- InAl3P4 in P-4m2, Sn substituting for In, 1 in 4: PBE0 (remark: doubtful: differences from other cells or methods may come from unequal k-meshes, smearings or other settings) computed widest band gap in the vicinity of the Fermi level 2.284 eV, total spin magnetic moment of the cell 0.000 μ_B, maximum site-projected spin moment 0.000 μ_B
- AlNi4Hf2Mg(11-20) surface in P-3m1, t_film = 10.3 Å: HSE06 hybrid DFT DOS within ~0.2 eV of E_F 0.473 states/eV per atom
- MgYSc2O in P4/mmm, neutral O vacancy, 30-atom cell, from the pure elements: HSE06 hybrid DFT (remark: doubtful: it includes the strain energy of another functional's geometry) E_form 6.6 eV
- Cr2Hf3C2N3 in R3m, P replacing N (site 1 of 3), sublattice concentration 1/12: HISS (remark: doubtful) total spin magnetic moment of the cell 20.73 μ_B
- CdK2SiTe4 in I-42m: DFT (PBEsol) computed direct gap E_g,dir 0.974 eV
- Al3CuTi2 in P63/mmc: EAM (force field) (remark: doubtful: it relaxed to a cell whose proportions differ from the given one's by over 8%) softest optical mode frequency at q = 0 (negative if unstable) -49.07 cm-1
- Cu2CaO3 in Pmmn, Rh replacing Cu, dopant: Rh, 12.5%: rev-vdW-DF2 DOS within ~0.4 eV of E_F 0.434 states/eV per atom
- Cu5Ni6W in Cmmm: DFT (PBEsol) (remark: doubtful: the average over energy may be far from the value at the Fermi level itself, and can even change the other way) DOS within ~0.4 eV of E_F 0.648 states/eV per atom
- CuAgLa2(110) surface in Pmc21, t_film = 7.3 Å: DFT (PBEsol) DOS within ~0.2 eV of E_F 1.100 states/eV per atom
- CdI2, S replacing I in a sheet, sublattice concentration 1/24: DFT-LDA VBM depth below vacuum 6.3 eV
- Al2PAs(110) surface in I-42d, t_film = 9.8 Å: r2SCAN meta-GGA E_vac − E_CBM 4.5 eV
- Ni3CoFe2(100) surface in Cmmm, t_film = 3.5 Å: r²SCAN+rVV10 DOS within ~0.2 eV of E_F 0.851 states/eV per atom, spin polarization near the Fermi level -64.30 %, maximum site-projected spin moment 3.205 μ_B
- Cd2SeTe(110) surface in Pmc21, t_film = 11.5 Å: DFT (PBEsol) VBM depth below vacuum 5.5 eV
- AlInBSb3(010) surface in Imm2, t_film = 8.3 Å: HSE06 hybrid DFT (remark: doubtful) computed band gap 0.4 eV
- BaSeAs2O8 in C2/m: DFT (PBEsol) Debye temperature from elastic wave velocities 346.3 K
- AgLa3Mg2 in P4/mmm, Cu replacing Ag, sublattice concentration 1/4: r2SCAN meta-GGA substitution energy E_sub 0.4 eV
- Pb2MgS3 in Immm, neutral Pb vacancy, 30-atom supercell, elemental reference states: r²SCAN+rVV10 E_form 2.3 eV
- AlAgZr in Cmcm: PET-OMAD-S (machine-learned potential) E_f -0.3 eV atom⁻¹
- Cd2RbCsOSe2 in P-1: HSE06 hybrid DFT computed band gap 2.4 eV
- Ti3HfAs2P2 in P3m1, Se replacing P (next to 6 Ti), sublattice concentration 1/8: HSE12 DOS within ~0.4 eV of E_F 0.241 states/eV per atom
- InAg2ScO4(10-10) surface in P-3m1, t_film = 8.4 Å: DFT (PBEsol) γ_surf 0.8 J m-2
- Ni2CoFe2Mn(110) surface in P4/mmm, t_film = 6.9 Å: DFT-LDA E_vac − E_F 4.6 eV
- La5As4Bi(110) surface in I4/mmm, t_film = 9.3 Å: HSE12s (remark: doubtful: the k-points may have missed a band edge, or a crossing of bands) VBM depth below vacuum 3.8 eV
- SrBiO2Cl in P21/m, neutral O vacancy (3-fold site), 30-atom cell: r2SCAN meta-GGA computed widest band gap in the vicinity of the Fermi level 1.932 eV, computed E_LUMO − E_HOMO 1.932 eV [measured: undoped SrBiO2Cl (Cmcm): band gap 3.5 eV (powder)]